DFT results

Calculations on Ca10Si3O12(SO4)3F2 in P-6 with HSE yield a computed energy gap of 6.36 eV. Calculations on Ca2Fe7O11 in C2/m with HSE yield a computed energy gap of 1.50 eV. Calculations on Ba3Y4O9 in R32 with HSE yield a computed energy gap of 4.82 eV. Experiment gives Ba3Y4O9 (R3) a band gap of 5.59 eV (powder, diffuse reflectance). Calculations on La2Te2S in Cmc2_1 with HSE yield a computed energy gap of 1.88 eV. Calculations on beta-Ga2Se3 with HSE yield a computed energy gap of 2.10 eV. In the lab, it shows a band gap of 2.04 eV (β, 77 K, indirect, electroabsorption). With r²SCAN, we obtain for Sc2Co5AlB2 in P4/mbm a computed energy gap of 0.00 eV. With r²SCAN, we obtain for Cu3PS4 in Pmn21 a computed energy gap of 1.39 eV. Calculations on V4Mo2O13 in C2/m with r2SCAN+U yield a computed energy gap of 0.00 eV. With OFR2, we obtain for Ni3Zn in I4/mmm a computed energy gap of 0.00 eV. With GW (G₀W₀@r2SCAN), we obtain for Sr2Sc2O5 in C2/m a computed energy gap of 5.80 eV. Calculations on Zn2Mn3O8 in P6_3mc with r2SCAN+U yield a computed energy gap of 1.53 eV. With HSE, we obtain for Ba4Hf3O10 in I4/mmm a computed energy gap of 5.19 eV.